Calculated properties

When cubic sodium chlorate is calculated with B3LYP, the static dielectric constant κ is 5.4. When it is measured, the static permittivity is 5.76 (301 K, at 1 kHz, constant stress).
We ran r2SCAN+rVV10 on chalcopyrite zinc germanium phosphide (space group No. 122) and found that its static dielectric constant κ is 12.1. When ZnGeP2 (I-42d) is measured, the static permittivity is 11.48 (chalcopyrite).
We ran r2SCAN0 on perovskite neodymium scandate and found that its static dielectric constant κ is 21.4. In the lab, NdScO3 (Pnma) shows a static permittivity of 27 (polycrystal, 298 K).
When rock-salt silver chloride is calculated with PBEsol, the static dielectric constant κ is 12.4. Measurements on it find a static permittivity of 11.2 (298 K, at 1 MHz).
When CdCl2-type ferrous chloride is calculated with r2SCAN+U+rVV10, with HSE06's ε∞, the static dielectric constant κ is 6.1.
We ran r2SCAN on BiSbTeSe$_{2}$ (space group No. 160) and found that its static dielectric constant κ is 76.8. When BiSbTeSe2 (alloy, R-3m) is measured, the static permittivity is 200 (in the basal plane, Drude-Lorentz fit of far-infrared reflectivity).
We ran HSEsol on CaCuP2O7 (space group P21/c) and found that its static dielectric constant κ is 7.6. In experiments on it, the static permittivity is 9.8 (monoclinic, ceramic, LCR meter).
We ran r2SCAN on scheelite-type barium molybdate and found that its static dielectric constant κ is 9.4. In the lab, it shows a static permittivity of 9.3 (ceramic, microwave frequency).